| Formula | Space group | experiment | Method | dω_max/dP [cm-1/GPa] | Mode Grüneisen parameter γ(ω_max) | Minimum mode Grüneisen parameter for frequencies at or above 50 cm-1 | Bulk modulus [GPa] |
|---|---|---|---|---|---|---|---|
| orthorhombic MgCa2P2 | Cmc21, #36 | - | r2SCAN | 8.7 | 1.24 | 0.7 | 52 |
| trigonal TiK2F6 | P-3m1, #164 | - | r2SCAN | 6.0 | 0.34 | -0.08 | 34 |
| hexagonal HfNi2Sb | P63/mmc, #194 | - | r2SCAN | 3.0 | 2.05 | 1.4 | 162 |
| D8₈ Mn5Si3 | - | - | r2SCAN | 5.0 | 1.69 | 0.9 | 149 |
| trigonal Ti3NiS6 | P-31c, #163 | - | r2SCAN | 5.0 | 0.84 | 0.75 | 68 |
| tetragonal AgBO2 | I-42d, #122 | - | r2SCAN | 5.0 | 1.08 | 0.72 | 209 |
| C36 Zn2Hf | - | - | r2SCAN | 4.0 | 1.80 | 1.2 | 122 |
| monoclinic K2(HCO3)F·H2O | P21/m, #11 | - | r2SCAN | -0.4 | 0.00 | -0.9 | 27 |
| trigonal Ir2CaO6 | P-31m, #162 | - | r2SCAN | 4.8 | 0.70 | -0.96 | 97 |
| BaNi2(AsO4)2 | R-3 | - | r2SCAN+U | 5.4 | 0.34 | 0.02 | 57 |
| orthorhombic Ni2MgP | Pnma, #62 | - | r2SCAN | 4.7 | 1.71 | 1.1 | 146 |
| tetragonal Au2SrO4 | I41/a, #88 | - | r2SCAN | 3.6 | 0.60 | 0.4 | 105 |
| wurtzite GeSi | - | - | r2SCAN | 4.7 | 0.96 | -1.3 | 84 |
| MgMnTeO6 | P312 | - | r2SCAN+U | 4.2 | 0.76 | -0.34 | 126 |
| C14 FeBe2 | P63/mmc | - | r2SCAN | 6.6 | 1.15 | 0.89 | 154 |
| monoclinic InAsTe3 | P21/m, #11 | - | r2SCAN+rVV10 | 1.9 | 0.28 | 0.13 | 29 |
| cubic Ce4As3 | I-43d, #220 | - | r2SCAN+rVV10 | 4.0 | 1.49 | 0.2 | 64 |
| monoclinic Ga2Ag2TeS3 | C2, #5 | - | r2SCAN | 8.6 | 1.48 | 0.5 | 59 |
| tetragonal HfGeS | P4/nmm, #129 | - | r2SCAN | 2.9 | 1.27 | 0.9 | 133 |
| rhombohedral La2TeI2 | R-3m, #166 | - | r2SCAN+rVV10 | 4.4 | 0.60 | 0.6 | 22 |
| TiPtSi | Pnma | - | r2SCAN | 3.7 | 1.67 | 1.46 | 203 |
| rhombohedral ZnHgO2 | R-3m, #166 | - | r2SCAN | 5.0 | 0.81 | 0.7 | 107 |
| orthorhombic RuYSi | Pnma, #62 | - | r2SCAN | 3.9 | 1.51 | 0.9 | 138 |
| cubic PbTm3C | Pm-3m, #221 | - | r2SCAN | 7.8 | 1.68 | 1.0 | 91 |
| ScPdGe | P-62m | - | r2SCAN | 3.7 | 1.86 | 1.38 | 132 |
| orthorhombic CuCaO2 | Cmmm, #65 | CuCaO2 (P4/mmm): bulk modulus 96 GPa | r2SCAN | 5.7 | 1.17 | -0.2 | 120 |
| GaAl3N4 | Cm | - | r2SCAN | 4.1 | 1.15 | -0.1 | 208 |
| orthorhombic NH4Al(CO3)(OH)2 | Pnma, #62 | - | r2SCAN+rVV10 | -17.9 | -0.22 | -1.07 | 44 |
| monoclinic Ta2La5O12 | C2/m, #12 | - | r2SCAN | 4.4 | 0.86 | 0.3 | 142 |
| zinc-blende InSb | F-43m | bulk modulus 46.9 GPa (298 K, adiabatic) | r2SCAN+rVV10 | 5.4 | 1.37 | 1.37 | 45 |
| tetragonal Cu2MgNd2 | P4/mbm, #127 | - | r2SCAN | 5.5 | 1.65 | 0.6 | 58 |
| cubic NbTi7N8 | Fm-3m, #225 | - | r2SCAN | 3.5 | 1.67 | 1.18 | 299 |